Computed values

PBEsol run on ZrAl3-type Pd3Tl (space group I4/mmm), +0.5% biaxial strain in the (110) plane finished: lattice parameter a = 4.100 angstrom, unit-cell parameter c = 15.41 angstrom, crystal density = 13.43 g/cm3, ⟨d_NN⟩ = 2.808 angstrom, shortest Pd–neighbor distance in the first coordination shell = 2.804 angstrom, largest Pd–ligand distance in the first coordination shell = 2.915 angstrom; vs measured: unstrained Pd3Tl (I4/mmm): a = 4.107, c = 15.303 Å (X-ray and neutron powder diffraction)
PBEsol run on cubic Si3N4 finished: lattice parameter a = 7.740 angstrom, crystal density = 4.019 g/cm3, ⟨d_NN⟩ = 1.805 angstrom, shortest Si–neighbor distance in the first coordination shell = 1.775 angstrom, largest Si–ligand distance in the first coordination shell = 1.879 angstrom; vs measured: a = 7.8 Å (γ, powder, X-ray diffraction), density 4.03 g/cm³ (γ, spinel)
LDA run on Ta3NbO10 (space group Pm), ε_biax = -0.8% in the (001) plane finished: lattice parameter a = 3.820 angstrom, unit cell dimension b = 3.776 angstrom, unit-cell parameter c = 12.98 angstrom, crystal density = 7.058 g/cm3, ⟨d_NN⟩ = 1.901 angstrom, shortest Nb–neighbor distance in the first coordination shell = 1.823 angstrom
PBE run on ErZn5 (space group P6/mmm), -1% uniaxial strain along [0001] (remark: doubtful: the cells may be in different spin or electronic states, so their differences needn't come from the stated change) finished: lattice parameter a = 5.353 angstrom, crystal density = 7.886 g/cm3, ⟨d_NN⟩ = 2.686 angstrom, shortest Er–neighbor distance in the first coordination shell = 3.091 angstrom, largest Er–ligand distance in the first coordination shell = 3.400 angstrom, average Poisson strain = 0.170 %; vs measured: unstrained ErZn5 (P6/mmm): a = 5.388, c = 4.185 Å (diffraction)
PBE run on hexagonal TaB2, pressure: 4 GPa finished: lattice parameter a = 3.084 angstrom, unit-cell parameter c = 3.310 angstrom, crystal density = 12.34 g/cm3, ⟨d_NN⟩ = 1.997 angstrom, shortest Ta–neighbor distance in the first coordination shell = 2.431 angstrom, largest Ta–ligand distance in the first coordination shell = 2.431 angstrom; vs measured: TaB2 (AlB2 type, P6/mmm) at ambient pressure: a = 3.098, c = 3.227 Å; TaB2 (P6/mmm) at ambient pressure: density 12.6 g/cm³ (298 K)
PBE+U run on V6AgO15 (space group Cm) finished: lattice parameter a = 15.87 angstrom, unit cell dimension b = 3.661 angstrom, unit-cell parameter c = 10.29 angstrom, conventional unit cell angle β = 111.6 degrees
PBE+U run on BaEu2Au2 (space group R-3) finished: lattice parameter a = 9.793 angstrom, unit-cell parameter c = 18.62 angstrom
PBE run on TaNbP2 (space group Imm2), ε_biax = -2.4% in the (010) plane finished: lattice parameter a = 3.253 angstrom, unit cell dimension b = 3.419 angstrom, unit-cell parameter c = 11.15 angstrom, crystal density = 8.993 g/cm3, ⟨d_NN⟩ = 2.512 angstrom, shortest Ta–neighbor distance in the first coordination shell = 2.527 angstrom
r2SCAN run on HfNb2TiO8 (space group Pm), pressure: 4 GPa finished: lattice parameter a = 4.773 angstrom, unit cell dimension b = 3.025 angstrom, unit-cell parameter c = 9.526 angstrom, crystal density = 6.523 g/cm3, ⟨d_NN⟩ = 1.984 angstrom, shortest O–neighbor distance in the first coordination shell = 1.938 angstrom
PBE+D3(BJ) run on PbGePAs (space group R3m), pressure: 2 GPa finished: lattice parameter a = 3.859 angstrom, unit-cell parameter c = 25.12 angstrom, crystal density = 5.931 g/cm3, ⟨d_NN⟩ = 2.424 angstrom
PBE run on ZrTi3O8 (space group Cmmm), ε_biax = -2.4% in the (010) plane finished: lattice parameter a = 6.470 angstrom, unit cell dimension b = 6.741 angstrom, unit-cell parameter c = 5.955 angstrom, crystal density = 4.640 g/cm3, ⟨d_NN⟩ = 1.945 angstrom, shortest Zr–neighbor distance in the first coordination shell = 2.047 angstrom
PBE run on AuCuSn2 (space group P-3m1) finished: lattice parameter a = 4.303 angstrom, unit-cell parameter c = 5.347 angstrom, crystal density = 9.643 g/cm3, ⟨d_NN⟩ = 2.720 angstrom, shortest Sn–neighbor distance in the first coordination shell = 2.766 angstrom, largest Sn–ligand distance in the first coordination shell = 2.880 angstrom; vs measured: a = 4.26, c = 5.269 Å (single crystal, X-ray diffraction)
PBEsol run on MnCoFe6 (space group Pmm2), pressure: 4 GPa finished: lattice parameter a = 3.849 angstrom, unit cell dimension b = 4.863 angstrom, unit-cell parameter c = 4.215 angstrom, crystal density = 9.451 g/cm3, ⟨d_NN⟩ = 2.379 angstrom, shortest Mn–neighbor distance in the first coordination shell = 2.386 angstrom
r2SCAN run on CsKMgSe2 (space group P-4m2), pressure: 1.5 GPa finished: lattice parameter a = 4.766 angstrom, unit-cell parameter c = 7.158 angstrom, crystal density = 3.619 g/cm3, ⟨d_NN⟩ = 2.947 angstrom, shortest K–neighbor distance in the first coordination shell = 3.312 angstrom, largest K–ligand distance in the first coordination shell = 3.370 angstrom
PBE run on Na3CuI4 (space group R-3m), pressure: 1 GPa finished: lattice parameter a = 4.364 angstrom, unit-cell parameter c = 43.80 angstrom, crystal density = 4.415 g/cm3, ⟨d_NN⟩ = 3.079 angstrom, shortest I–neighbor distance in the first coordination shell = 2.937 angstrom, largest I–ligand distance in the first coordination shell = 3.192 angstrom
PBE run on TeMoO6 (space group P4/mmm), pressure: 20 GPa finished: lattice parameter a = 5.223 angstrom, unit-cell parameter c = 3.695 angstrom, crystal density = 5.263 g/cm3, ⟨d_NN⟩ = 1.846 angstrom, shortest Mo–neighbor distance in the first coordination shell = 1.846 angstrom, largest Mo–ligand distance in the first coordination shell = 1.848 angstrom